Simulation summary

formula; space group; case; method; remark; result; experimental value
epsilon-Ag3Sn; No. 59; -; DFT-PBE; -; DOS within ~0.2 eV of EF 0.254 states/eV per atom; -
cuprous oxide; No. 224; -; HSEsol; -; calculated energy gap 2.04 eV; band gap = 2.0 eV (bulk)
α-lead(II) oxide; -; -; PBE0@PBE; -; calculated min. direct gap 3.913 eV; smallest direct gap = 2.84 eV (300 K, optical absorption)
Sn2SbS2I3; Cmc21; sheet, 2 layers; rev-vdW-DF2; -; average electron effective mass 0.32 m_0; -
Cd2 S3 Se2 Te1 Zn4; No. 8; -; DFT-r2SCAN; doubtful; hole conductivity effective mass (directional harmonic mean) 0.521 m_0; -
Ca1 Fe2 P2 (100); No. 139; thickness t = 3.8 Å; DFT-PBEsol; -; magnetization M 0.73 μ_B/atom; -
C2 K2 Pt1 (11-20); No. 164; thickness t = 10.2 Å; DFT-r2SCAN; -; calculated energy gap 0.77 eV; -
lead selenide; No. 63; two-dimensional crystal, 2-layer-thick film; rev-vdW-DF2; -; cleaving energy 0.44 J/m2; -
ordered In0.5Al1.5O3; No. 146; substitutional germanium on the aluminum site (Ge_Al) (site 2 of 3), sublattice concentration 1/12; DFT-PBE; -; "length of lattice vector a 5.032 Å; cell length c 13.64 Å; average nearest-neighbor distance at the 6-coordinate dopant site 2.107 Å; per-atom volume change ΔV/V0 2.414 %"; -
Ca4 O1 Se3; No. 221; -; DFT-PBEsol; doubtful: the cell and its end members may not have kept one structure; ΔH_mix relative to CaSe (Fm-3m) and CaO (Fm-3m) 258.6 meV per atom; -
Al5 Cu1 (001); No. 10; thickness t = 13.3 Å; PW91; -; DOS within ~0.2 eV of EF 0.379 states/eV per atom; -
Ga2TeSe; P63mc; sheet, 1 layer; r2SCAN+D3(BJ); doubtful: it includes the strain energy of another functional's geometry; E_form -0.47 eV/atom; -